DFT results

Within DFT (LDA), Nb3AlC2 (P63/mmc) (remark: doubtful: it includes the strain energy of another functional's geometry) is found to have a heat of formation of -0.62 eV atom⁻¹.
Experimentally, GaP (F-43m) has an electron mass of 0.25 m_e (n-type, cyclotron mass, B along [100], pulsed-field cyclotron resonance). Within revPBE, 3C-gallium(III) phosphide is found to have a conduction-band effective mass of 0.32 mₑ.
Within DFT-PBEsol, ordered Ge0.25Si0.75O2 (P2/m) is found to have a harmonic average of the effective mass of holes over crystal directions of 1.237 mₑ.
RuCuGa4 (Pmmm) (-0.75% biaxial strain in the (001) plane) was studied in DFT (LDA), where its atomic volume equals 14.8 Å³ per atom.
Within DFT-PBEsol, SrBiSbO6 (P312) (at 10 GPa) is found to have a harmonic average of the effective mass of holes over crystal directions of 3.014 mₑ.
When PbAs2S4 (Pnma) is measured, a = 7.89, b = 4.19, c = 19.62 Å (diffraction, on the paper's own axes). When PbAs2S4 (sartorite, P21/c) at ambient pressure is measured, the density is 5 g/cm³. Within DFT-PBE, PbAs2S4 (Pnma) (at 3 GPa) is found to have a unit-cell parameter a of 8.936 Å, a b-axis lattice constant of 3.713 Å, a unit-cell parameter c of 18.01 Å, a mass density of 5.395 g/cm³, an average distance from each atom to its closest neighbor of 2.442 Å and a distance from arsenic to the closest atom in its first coordination shell of 2.289 Å.
As measured, Si3N4 (P63/m) has a shear modulus of 122 GPa (ceramic, 298 K, hot-pressed with Y2O3 sintering aid), a Young's modulus of 304 GPa (β, ceramic, sintered), a C11 of 438 GPa (β, gas-pressure sintered polycrystal, single-crystal constants derived from X-ray elastic constants via Kröner model, X-ray diffraction), a C12 of 195 GPa (single crystal, Brillouin scattering), a C13 of 120 GPa (β, single crystal, single-crystal grains in sintered ceramic) and a C33 of 574 GPa (β, single crystal). beta-trisilicon tetranitride (started as P63) was studied in MACE-MPA-0 (machine-learned potential), where its modulus of rigidity (Hill average) equals 127.0 GPa, its VRH Young's modulus equals 323.8 GPa, its elastic modulus C11 equals 413.9 GPa, its elastic modulus C12 equals 173.7 GPa, its elastic modulus C13 equals 118.8 GPa and its elastic modulus C33 equals 501.9 GPa.
Na2LiFeF6 (P-3m1) was studied in AM05, where its net magnetization equals 0.50 μB per atom.
NbSe2F (P212121) was studied in DFT-PBEsol, where its harmonic average of the effective mass of holes over crystal directions equals 0.708 mₑ and its relative energy vs. the Amm2 polymorph equals -46.35 meV atom⁻¹.
B4N3Sb (P-6m2) was studied in r2SCAN+D3(BJ) (remark: doubtful: it includes the strain energy of another functional's geometry), where its heat of formation equals 1.18 eV atom⁻¹.
As measured, YNbO4 (monoclinic fergusonite, C2/c) has a band gap of 4.55 eV (powder, UV-vis diffuse reflectance). YNbO4 (Cmmm) was studied in DFT-PBE, where its calculated VBM–CBM gap equals 2.26 eV.
ordered Sc0.5In0.5N (R-3m) (+2.4% uniaxial strain along [1-100], other dimensions held) was studied in DFT-PBE, where its static relative permittivity equals 60.1.